1. Na2ZnBr4 (space group No. 65), biaxially strained by +1% in the (001) plane: GGA-PBEsol ΔE vs. the undeformed cell 0.324 meV atom⁻¹, mean in-plane stress σ_∥ (positive = tensile) 0.301 GPa
2. Cu2SnS2Te (space group No. 44): WC (remark: doubtful: it includes the strain energy of another functional's geometry) formation energy -0.3 eV atom⁻¹
3. Ba2Nb5O9 (space group No. 123), biaxially strained by +0.75% in the (100) plane: GGA-PBEsol electronic DOS in a window of about ±0.4 eV centered on the Fermi energy 0.214 states/eV per atom, ΔE vs. the undeformed cell 1.918 meV atom⁻¹, mean in-plane stress σ_∥ (positive = tensile) 3.125 GPa
4. ZrW2TaC4 (space group No. 12): MACE-MPA-0 (machine-learned potential) bulk modulus 283 GPa
5. Mn2MoN (space group No. 160), biaxially strained by -2% in the (11-20) plane: r²SCAN (remark: doubtful) cell volume per atom 11 Å³/atom
6. Tl4AsP3S8Se8 (space group C2): HSE (remark: doubtful: it includes the strain energy of another functional's geometry) formation energy -0.2 eV atom⁻¹
7. ordered Hf0.5Zr0.5Se5 (space group No. 38), biaxially strained by -1.2% in the (001) plane: PET-OMat-S+D3(BJ) (machine-learned potential) cell volume per atom 25 Å³/atom
8. Al3P2As (space group No. 156): PET-MAD-S 1.6 (machine-learned potential) formation energy -0.7 eV atom⁻¹
9. AlGa3Sn4O14 (space group P1): HSE computed min. direct gap 3.354 eV
10. ordered Hg0.25Zn0.75S (space group No. 160): GGA-PBEsol direction-averaged hole mass m_h (harmonic mean) 0.371 m_0, G_VRH 27.76 GPa, Young's modulus E in the Hill approximation 73.83 GPa, second-order elastic constant C11 112.0 GPa, second-order elastic constant C12 50.35 GPa
11. Pd4Ag5 (space group No. 12), biaxially strained by +1.5% in the (001) plane: LDA (VWN) electronic DOS in a window of about ±0.2 eV centered on the Fermi energy 0.394 states/eV per atom
12. tetragonal silver thiogallate, biaxially strained by +2.4% in the (100) plane: r2SCAN0 computed min. direct gap 3.130 eV, median optical transition energy E_med 7.954 eV [expt.: unstrained AgGaS2 (chalcopyrite, I-42d): band gap = 2.7 eV (298 K)]
13. Ag2HgSiSe2Te2 (space group No. 6), -1.2% [001] uniaxial strain: GGA-PBEsol ΔE vs. the undeformed cell 0.492 meV atom⁻¹, uniaxial tensile stress (negative in compression) -0.454 GPa
14. IrCoPb2 (space group No. 123): MACE-MPA-0 (machine-learned potential) lowest ω_opt(Γ) (< 0 if imaginary) 64.01 1/cm
15. FeNiLi2 (space group P4mm): optPBE-vdW electronic DOS in a window of about ±0.2 eV centered on the Fermi energy 0.897 states/eV per atom, Fermi-surface average of v_F 2.922 10⁵ m/s, spin polarisation near the Fermi level -52.72 %, maximum local spin moment 2.545 μ_B, spin-orbit-induced magnetic anisotropy energy (positive for an easy axis) 0.000 meV atom⁻¹, magnetocrystalline anisotropy energy per unit volume (positive values favor an easy axis) 0.001 MJ/m³
16. indium tantalate (space group No. 63), -2.4% equibiaxial strain in (001), other strain components zero: GGA-PBEsol conduction-band effective mass 0.56 m_0
17. Mg2Hg2SSe3 (space group R3m), +0.75% uniaxial strain along [1-100]: TASK computed min. direct gap 0.954 eV
18. TaFeN4 (space group No. 18): vdW-DF2 electronic DOS in a window of about ±0.4 eV centered on the Fermi energy 0.505 states/eV per atom
19. thiourea (CH4N2S) (space group No. 62), -1.2% [001] uniaxial strain: HSE06+D3 a-axis lattice constant 7.500 Å, unit-cell edge length b 8.512 Å, D_calc 1.462 g/cm³, mean NN distance 1.139 Å, shortest S nearest-neighbour distance 1.703 Å, longest center-to-vertex distance in the S coordination polyhedron 1.703 Å [expt.: CH4N2S (Pnma): a = 7.657, b = 8.588, c = 5.485 Å (diffraction, on the paper's own axes)]
20. molybdenum diphosphide (space group No. 36), +1.6% equibiaxial strain in (001), other strain components zero: SevenNet-0 (machine-learned potential) ΔE vs. the undeformed cell 8.280 meV atom⁻¹, mean in-plane stress σ_∥ (positive = tensile) 5.502 GPa
21. KLaTi2O6 (space group P4/mmm): DFT-LDA (remark: doubtful: it includes the strain energy of another functional's geometry) formation energy -3.4 eV atom⁻¹
22. CaGaAsO (space group No. 186), shear strain of +2.25% between the [0001] and [1-100] directions: HISS computed energy gap 2.8 eV
23. PbSrAsSbO6 (space group No. 216): HSE D_calc 7.335 g/cm³, mean NN distance 2.089 Å, a-axis lattice constant 8.103 Å, average As-site bond length (6 nearest neighbors) 1.850 Å
24. Ni3Sn-type Ti3In, biaxially strained by -0.5% in the (0001) plane: SOGGA11 cell volume per atom 19 Å³/atom